With PET-OMAD-S (machine-learned potential), we obtain for CdMgTe2 in P3m1 (remark: without LO-TO splitting) a highest zone-center phonon frequency of 243 cm⁻¹.
With PET-OMAD-S (machine-learned potential), we obtain for gallium(III) arsenide (GaAs) (uniaxial [111] strain of -4.5%, laterally clamped) (remark: without LO-TO splitting) a highest zone-center phonon frequency of 277 cm⁻¹. Measurements on unstrained GaAs (F-43m) find a highest zone-centre phonon of 268.2 cm⁻¹ (far-infrared ellipsometry).
Calculations on Ba2 Bi1 O6 Ta1 in I4/m (-1.2% uniaxial strain parallel to [001]) with r²SCAN (remark: without LO-TO splitting) yield a highest zone-center phonon frequency of 789 cm⁻¹.
With GGA-PBE, we obtain for Cd1 S2 Zn1 in P3m1 (-1% biaxial strain parallel to (11-20)) (remark: without LO-TO splitting) a highest zone-center phonon frequency of 311 cm⁻¹.
With SCAN, we obtain for iridium monosilicide (IrSi) in Pm-3m (in the unit cell of CoSi) (remark: without LO-TO splitting) a highest zone-center phonon frequency of 402 cm⁻¹.
Calculations on Al1 As1 Bi1 Ga1 in I2_12_12_1 with LDA (remark: without LO-TO splitting) yield a highest zone-center phonon frequency of 351 cm⁻¹.
Calculations on Fe1 Ge1 V1 in P-62m with PET-OMat-S (machine-learned potential) (remark: without LO-TO splitting) yield a highest zone-center phonon frequency of 319 cm⁻¹.
With rev-vdW-DF2, we obtain for B1 N2 Sb1 in P-3m1 (remark: without LO-TO splitting) a highest zone-center phonon frequency of 734 cm⁻¹.
Calculations on Al6 As2 P1 Sb3 in P3m1 (+0.75% biaxial strain parallel to (0001)) with GGA-PBEsol (remark: without LO-TO splitting) yield a highest zone-center phonon frequency of 418 cm⁻¹.
Calculations on marcasite-type OsAs2 (+1.5% biaxial strain parallel to (010)) with r²SCAN (remark: without LO-TO splitting) yield a highest zone-center phonon frequency of 316 cm⁻¹.
Calculations on MgLiBi in F-43m with r²SCAN+D3(BJ) (remark: without LO-TO splitting) yield a highest zone-center phonon frequency of 384 cm⁻¹.
Calculations on trititanium aluminide (Ti3Al) in P6_3/mmc (-2.25% biaxial strain parallel to (0001), zero out-of-plane strain) with EAM (force field) (remark: without LO-TO splitting) yield a highest zone-center phonon frequency of 424 cm⁻¹.
Calculations on Co1 Cu1 In2 Li4 in R3m with MACE-MPA-0 (machine-learned potential) (remark: without LO-TO splitting) yield a highest zone-center phonon frequency of 384 cm⁻¹.
With SevenNet-l3i5 (machine-learned potential), we obtain for ZrFeP in P-62m (remark: without LO-TO splitting) a highest zone-center phonon frequency of 380 cm⁻¹.
Calculations on kyawthuite (bismuth antimonate) in C2/c (+2% biaxial strain parallel to (001), zero out-of-plane strain) with GGA-PBEsol (remark: without LO-TO splitting) yield a highest zone-center phonon frequency of 719 cm⁻¹. In the lab, unstrained BiSbO4 (C2/c) shows a highest zone-centre phonon of 783 cm⁻¹ (powder, Raman).
Calculations on rutile SnO2 in P42/mnm (+2.4% biaxial strain in the (110) plane) with GGA-PBEsol (remark: without LO-TO splitting) yield a highest zone-center phonon frequency of 700 cm⁻¹. As measured, unstrained SnO2 (rutile, P42/mnm) has a highest zone-centre phonon of 779.2 cm⁻¹ (powder, Raman).